Computed values

PBE+D3(BJ) predicts that TaWSSe3 (space group P3m1, trigonal) (+1.5% biaxial (0001) strain at constant perpendicular cell length) has a mean distance to the closest neighbouring atom of 2.533 angstrom, a smallest first-neighbour distance of selenium of 2.553 angstrom and a longest Se bond length in the first coordination shell of 2.600 angstrom.
PBE gives CdZnPt2F12 (space group P-1, triclinic) (biaxial ε_∥ = -3%, (001) plane) a longest Cd bond length in the first coordination shell of 2.263 angstrom and a strain perpendicular to the (001) plane of 3.391 %.
LDA gives RuMoN2 (space group R-3m, rhombohedral) (under 6 GPa) an atomic volume of 9.4 Å³/atom.
SevenNet-l3i5 (machine-learned potential) gives Ru4Rh2CoIrAl8 (space group Cmmm, orthorhombic) a K_0 of 217 GPa.
PBE gives Ni5Te8 (space group P-3m1, trigonal) (biaxial ε_∥ = +0.8%, (11-20) plane) a strain perpendicular to the (11-20) plane of -0.592 %.
LAK predicts that RbSnClI2 (space group P4/mmm, tetragonal) (under 4 GPa) has an atomic volume of 37.8 Å³/atom.
PBE predicts that In3Ga3Al2N8 (space group P3m1, trigonal) has an atomic volume of 13.0 Å³/atom.
PET-OMat-S (machine-learned potential) predicts that MgLuIn3Ga3 (space group P-4m2) has a heat of formation of -0.19 eV/atom.
PBE+D3(BJ) predicts that S (space group P3_121, trigonal) has a m_e* of 1.29 m₀.
LDA gives a two-dimensional crystal of GeTaVS6 (+1.5% in-plane uniaxial strain perpendicular to the shortest lattice vector) an IP of 5.80 eV.
PBEsol predicts that ordered In0.5Ga0.5Se (space group I222, orthorhombic) (+3.6% biaxial (001) strain at constant perpendicular cell length) has a strain energy per atom of 14.34 meV atom⁻¹ and an avg. in-plane stress (+ = tension) of 2.582 GPa.
MACE-MPA-0 (machine-learned potential) predicts that EuMg2Bi2 (space group P-3m1, trigonal) (biaxial ε_∥ = +2.4%, (0001) plane) has an atomic volume of 32.4 Å³/atom. Measurements on unstrained EuMg2Bi2 (P-3m1) find a volume of 30.90 Å³/atom (173 K, diffraction).
SCAN gives Sc2AgGeN4 (space group P-6m2, hexagonal) (remark: doubtful: it includes the strain energy of another functional's geometry) a heat of formation of -0.68 eV/atom.
PBE+U predicts that Ca2Ni2Ta3O10 (space group Fmm2, orthorhombic) has a theoretical E_g sampled on the k-grid (possibly larger than the full-zone gap, set to 0 when less than 0.1 eV) of 0.00 eV.
PBEsol predicts that ordered W0.5Mo0.5O3 (space group P2_1, monoclinic) (-2.25% [010] uniaxial strain, lateral dimensions fixed) has a strain energy per atom of 2.579 meV atom⁻¹ and a uniaxial stress (tension positive) of -2.695 GPa.
PBE predicts that a sheet of PtSe2 (-1% biaxial strain in its plane) (remark: without LO-TO splitting) has a highest phonon wavenumber at q = 0 (without LO–TO splitting) of 224 cm-1.
PBE gives Pb2Hf2N3F3 (space group Pmmm, orthorhombic) (under 12 GPa) a longest Hf bond length in the first coordination shell of 2.247 angstrom and a volumetric strain of -7.981 %.
PBEsol gives cubic CsPbBr3 (space group Pm-3m, cubic) a harmonic mean of the directional hole effective masses of 0.137 m₀. In experiments on CsPbBr3 (Pnma), the hole mass is 0.24 m_e (single crystal, angle-resolved photoelectron spectroscopy).
MACE-MPA-0 (machine-learned potential) predicts that Ni2Pt3PdSi3 (space group Amm2, orthorhombic) has a heat of formation of -0.56 eV/atom.
PBE+D3(BJ) predicts that H4MgZnO4 (space group C2/m, monoclinic) has a low-frequency dielectric constant of 9.0.
PBE gives WN (space group P6_3mc, hexagonal) a N(E) within ~0.4 eV of E_F of 0.387 states/eV per atom.
LDA gives B1 InN a Poisson's ratio (Voigt–Reuss–Hill average) of 0.249, an isotropic aggregate V_P of 6.166 km/s, a transverse sound velocity v_t of the polycrystalline aggregate of 3.565 km/s and a Debye temperature (elastic) of 508.6 K. As measured, InN (wurtzite, P63mc) has a Debye temperature of 660 K (calorimetric, calorimetry).
PBE gives Zn3PAs (space group Cmme, orthorhombic) a heat of formation of 0.01 eV/atom.
PET-OMat-S (machine-learned potential) predicts that Mg6AuPd (space group P4/mmm) has a C44 of 43.63 GPa.